Calculated properties

At the DFT-PBEsol level, Ti$_7$NiSi$_8$ (Pm, #6) (biaxial ε$_∥$ = -1.2%, (001) plane) shows a density of states within about 0.4 eV of the Fermi energy of 0.557 states/eV per atom, an energy difference ΔE with respect to the unstrained lattice of 3.549 meV atom⁻¹ and a ⟨σ$_∥$⟩ (tension positive) of -3.417 GPa.

According to DFT-PBE, ordered GaAs$_{0.2}$Sb$_{0.8}$ (Imm2, #44) ([100] axis strained uniaxially by +1.5%) has an a-axis lattice constant of 4.410 Å, a length of lattice vector b of 21.65 Å, a lattice parameter c of 6.057 Å, a theoretical density of 5.229 g cm⁻³, a mean nearest-neighbor separation of 2.621 Å and a minimum first-shell distance around Sb of 2.679 Å.

According to HSE06@PBE, Cs$_2$PtC$_2$ (P$\bar{3}$m1, #164) has a computed electronic band gap of 2.04 eV.

At the r²SCAN+rVV10 level, tetradymite-type Sb$_2$SeTe$_2$ shows a V/N of 31.0 Å³ per atom. In the lab, it shows a volume of 30.32 Å³/atom (302 K, diffraction).

At the B3LYP level, cubic SrTiO$_3$ shows a computed electronic band gap of 3.54 eV. Experiment gives it a band gap of 3.3 eV (cubic perovskite, indirect, approximate).

At the DFT-PBE level, a two-dimensional structure of InSbSeTe$_2$ (remark: doubtful) shows a CBM depth below vacuum of 4.33 eV.

According to optB88-vdW, RuCoSnAl (P4mm) (remark: doubtful: it includes the strain energy of another functional's geometry) has a formation enthalpy of -0.18 eV per atom.

At the HSE06+D3(BJ) level, a two-dimensional structure of CdGeCl$_6$ (in the unit cell of CdSiCl$_6$) shows a computed smallest direct gap of 3.948 eV.